Calculated properties

ordered ZrS₁.₅Se₀.₅ (P3̄m1) by MACE-MPA-0+D3(BJ) (machine-learned potential) -> enthalpy of formation -1.6 eV/atom
BeBr₅CsMg (P1) by HSE06 hybrid DFT (remark: without LO-TO splitting) -> top zone-centre optical mode 557 cm⁻¹
BMn₂ (I4/mcm) by DFT-LDA -> density of states N(E) averaged over approximately E_F ± 0.2 eV 0.780 states/eV per atom
BaBiO₆P (P312) by MACE-MPA-0 (machine-learned potential) -> minimum optical phonon frequency ω_min at the Γ point (imaginary modes negative) 80.35 cm⁻¹
K3HCl2 (P-3m1), -0.75% uniaxial strain along [11-20] by HSE06+BSE -> binding energy of the first direct exciton 1.653 eV, lowest bright exciton energy 3.636 eV, real part of the complex refractive index at 589 nm with excitonic effects 1.792
CGePb₄Sn₂ (R3m) by r2SCAN meta-GGA -> density of states N(E) averaged over approximately E_F ± 0.4 eV 0.312 states/eV per atom, frequency of the highest optical mode at Γ in the computed cell 601.6 cm⁻¹
Ag₃Li₃O₈Sb₂ (R3) by DFT (PBEsol) -> frequency of the highest optical mode at Γ in the computed cell 689.2 cm⁻¹
β-Ge₃N₄ (P6₃/m) by r2SCAN meta-GGA -> lattice parameter along the a axis 8.044 Å, length of lattice vector c 3.080 Å, D_calc 5.271 g/cc, average nearest-neighbour interatomic distance 1.834 Å; vs experimental value: a = 8.038, c = 3.074 Å (powder); Ge3N4 (phase not stated): density = 5.25 g/cm³ (300 K)
O₅Ta₂ (Cmmm), (100) biaxial strain, ε_∥ = +3.6%, ε_⊥ = 0 by SevenNet-0 (machine-learned potential) -> E_strain 57.64 meV atom⁻¹, mean in-plane stress (negative in compression) 16.57 GPa
Cu₂Sc₃Zn₃ (P6̄2m) by HSE12s -> density of states N(E) averaged over approximately E_F ± 0.2 eV 0.692 states/eV per atom
MoSiTa₂ (P4₂/mmc) by r2SCAN meta-GGA -> phonon-limited basal-plane resistivity at 300 K 52.38 micro-ohm cm, phonon-induced electrical resistivity in the c direction at 300 K 46.70 micro-ohm cm, dimensionless electron–phonon coupling λ_el-ph 0.424, electronic mean free path ℓ at 300 K 5.305 nm
BaMg₂S₂Se (Immm) by HSE06 hybrid DFT -> calculated electronic band gap 2.7 eV
AsNb₃ (Pm3̄n) by HSE06 hybrid DFT (remark: without LO-TO splitting) -> top zone-centre optical mode 277 cm⁻¹
AuBa₂P₂Pd (P6̄m2), at a pressure of 2 GPa by MACE-MPA-0 (machine-learned potential) -> minimum optical phonon frequency ω_min at the Γ point (imaginary modes negative) 63.95 cm⁻¹
ISeY (Pmmn), under biaxial strain of -3% in the (001) plane by r2SCAN+D3(BJ) -> volume 35 Å³/atom
A15 AuV₃ by vdW-DF3-opt2 -> density of states N(E) averaged over approximately E_F ± 0.2 eV 1.768 states/eV per atom
GaIn₂N₃ (P3m1) by DFT (PBEsol) -> enthalpy of formation -0.1 eV/atom
Be₆O₅Te (P31m) by DFT (PBEsol) (remark: doubtful: the cell and its end members may not have kept one structure) -> energy of mixing ΔE_mix (reference states: BeO and BeTe, both in space group P63mc) 387.8 meV atom⁻¹
hexagonal InSc₃ by r2SCAN+SOC -> volume 23 Å³/atom; vs experimental value: volume = 23.13 Å³/atom (diffraction)
MgPbAsP (I212121) by DFT (PBEsol) -> arithmetic mean of the Voigt and Reuss shear moduli 19.66 GPa, isotropic Young's modulus in the Voigt–Reuss–Hill (VRH) scheme 51.97 GPa, Poisson's ratio (Voigt–Reuss–Hill average) 0.322, longitudinal wave speed c_L in a polycrystal 3.833 km s⁻¹, S-wave velocity of the polycrystalline material 1.966 km s⁻¹, θ_D from the mean sound velocity 217.1 K
CsLi₂Sb (Pmmn) by r2SCAN+D3(BJ) (remark: doubtful) -> low-frequency dielectric constant 10
Ba2SrO3 (Immm) by MACE-MPA-0+D3(BJ) (machine-learned potential) -> bulk modulus B 75 GPa
Zr3AlC (Pm-3m), on the lattice of Ti3AlC by DFT-LDA -> density of states N(E) averaged over approximately E_F ± 0.2 eV 0.315 states/eV per atom
AgGa₂LaPd (I4̄m2) by BEEF-vdW -> enthalpy of formation -0.6 eV/atom
S₂Zr (R3̄m) by DFT-LDA -> volume 21 Å³/atom
SrLaSi2 (Cmcm) by DFT (PBEsol) -> volume 26 Å³/atom
AcKSe₂ (R3̄m), under biaxial strain of -3% in the (0001) plane by optB88-vdW -> E_strain 13.93 meV atom⁻¹, mean in-plane stress (negative in compression) -2.213 GPa
CaSe₂Sn (R3̄m) by BEEF-vdW -> bulk modulus B 45 GPa
Al₅GaP₅Sb (P3m1), in the GaAl₅As₅Sb lattice by SCAN -> calculated E_g (direct) 0.166 eV
Nb₂Pt (I4/mcm), at a pressure of 3 GPa by PET-MAD-S 1.6 (machine-learned potential) -> volume 17 Å³/atom
Ni5SiAs (P4/mmm) by HSE03 -> calculated electronic band gap 0.0 eV
Rb₂S₄ScY (P2/m) by r2SCAN+D3(BJ)-ATM (remark: doubtful) -> electron effective mass 0.66 m0